compound & symmetry & system & method & result & observed \\
\hline
2Ha-tantalum diselenide & - & substitutional zirconium impurity at the tantalum site, x_Zr = 12.5% & r2SCAN+D3(BJ) & lattice constant a 3.477 Å; lattice constant c 12.99 Å; mean distance from the doped site to its 6 nearest neighbours 2.663 Å; change in volume per atom 1.855 % & - \\
Mg$_{2}$ZrTi & P4mm & - & r2SCAN meta-GGA & lattice constant a 2.989 Å; lattice constant c 9.550 Å; density 3.654 g/cm³; mean distance to the nearest neighbour 2.983 Å; shortest distance between two atoms 2.977 Å & - \\
CrIr2Rh & I-4m2 & - & r2SCAN meta-GGA & lattice constant a 3.794 Å; lattice constant c 7.596 Å & - \\
tetragonal ruthenium sesquisilicide & P$\bar{4}$c2 & - & r2SCAN meta-GGA & lattice constant a 5.572 Å; lattice constant c 8.864 Å; density 6.913 g/cm³; mean distance to the nearest neighbour 2.328 Å; mean distance from Ru to its 6 nearest neighbours 2.443 Å & a = 5.52 Å (tetragonal), density 6.96 g/cm³ (tetragonal, 300 K) \\
CsRbHOCl & Cm & - & r2SCAN meta-GGA & lattice constant a 13.41 Å; lattice constant b 4.363 Å; lattice constant c 4.588 Å; density 3.352 g/cm³; mean distance to the nearest neighbour 2.167 Å; β of the conventional cell 91.20 ° & - \\
Zn$_{2}$SiO$_{4}$ (zinc silicate) & I$\bar{4}$2d & - & r2SCAN meta-GGA & lattice constant a 7.022 Å; lattice constant c 6.454 Å & a = 7.007, c = 6.464 Å (diffraction structure refinement) \\
post-perovskite calcium iridate & - & substitutional aluminum impurity at the iridium site, on 1 of 6 sublattice sites & r2SCAN meta-GGA & lattice constant a 3.123 Å; lattice constant b 9.786 Å; lattice constant c 7.249 Å; mean distance from the doped site to its 6 nearest neighbours 1.934 Å; change in volume per atom -1.618 % & - \\
karrooite (magnesium dititanate) & Cmcm & substitutional copper impurity at the magnesium site, on 1 of 6 sublattice sites & r2SCAN meta-GGA & lattice constant a 3.730 Å; lattice constant b 9.727 Å; lattice constant c 10.02 Å; mean distance from the doped site to its 6 nearest neighbours 2.110 Å; change in volume per atom 0.074 % & - \\
LiCo$_{6}$Ge$_{6}$ & P$\bar{3}$1m & - & r2SCAN meta-GGA & lattice constant a 5.008 Å; lattice constant c 7.550 Å & - \\
Hf$_{2}$Si (dihafnium silicide) & I4/mcm & - & r2SCAN meta-GGA & lattice constant a 6.555 Å; lattice constant c 5.175 Å & a = 6.48, c = 5.21 Å (tetragonal) \\
HfMoN$_{2}$ & P312 & substitutional vanadium impurity at the molybdenum site (site 3 of 3), on 1 of 9 sublattice sites & r2SCAN meta-GGA & lattice constant a 5.116 Å; lattice constant c 5.747 Å; mean distance from the doped site to its 6 nearest neighbours 2.172 Å; change in volume per atom -0.482 % & - \\
CaCo$_{2}$SiGe & I4mm & - & r2SCAN meta-GGA & lattice constant a 3.898 Å; lattice constant c 10.09 Å & - \\